Simulation summary

Calculations on BaSrHf2O6 [P4/mmm] (+3% [110]/[001] shear strain) with PBE (remark: doubtful) yield a hole effective mass m_h* harmonically averaged over directions of 1.271 m_e. With PBE, we obtain for Sc6InN7 [R-3m] a theoretical lowest direct band-gap energy E_dir of 1.158 eV. Calculations on spinel Co3S4 ((110)-plane biaxial strain: +0.75%) with PET-MAD-S 1.6 (machine-learned potential) yield a strain energy of 1.089 meV atom⁻¹ and a mean in-plane stress (negative in compression) of 1.532 GPa. With PBE, we obtain for PbSn2O3 [P2_1/m] a cell volume per atom of 20.6 Å^3/atom. Calculations on cubic perovskite PbSnO3 with GW (G₀W₀@PBE) yield a theoretical band gap E_g of 2.64 eV. When PbSnO3 (Fd-3m) is measured, the band gap is 2.8 eV (powder, UV-vis diffuse reflectance). With PET-MAD-S 1.6 (machine-learned potential), we obtain for TaNbN2 [Pmm2] an incompressibility of 275 GPa. With HSE06, we obtain for AuAlPt2F12 [P-1] a theoretical band gap E_g of 2.01 eV. With PBEsol, we obtain for wüstite (FeO) (R-3m starting geometry) a cell volume per atom of 9.6 Å^3/atom. Experimentally, FeO (Fm-3m) has a volume of 10.12 Å³/atom (298 K, diffraction). With rigid-ion Morse (force field), we obtain for Mg2SnSiO6 [R3] a C44 of 51.61 GPa, a polycrystalline Poisson's ratio ν (Hill average) of 0.302, a longitudinal sound velocity v_l (polycrystalline) of 7.477 km s⁻¹, a transverse wave speed c_T in a polycrystalline solid of 3.980 km s⁻¹ and a Θ_D (elastic) of 608.2 K. With PBE+SOC, we obtain for TiTa [Pm-3m] a theoretical band gap E_g of 0.00 eV. Calculations on θ-Ni2Si [P63/mmc] with PBEsol yield a cell volume per atom of 10.6 Å^3/atom. Experiment gives Ni2Si (P63/mmc) a volume of 10.22 Å³/atom (diffraction). With r²SCAN+D3(BJ), we obtain for LiAgGeS3 [P2_1] a CBM effective mass of 0.38 m_e.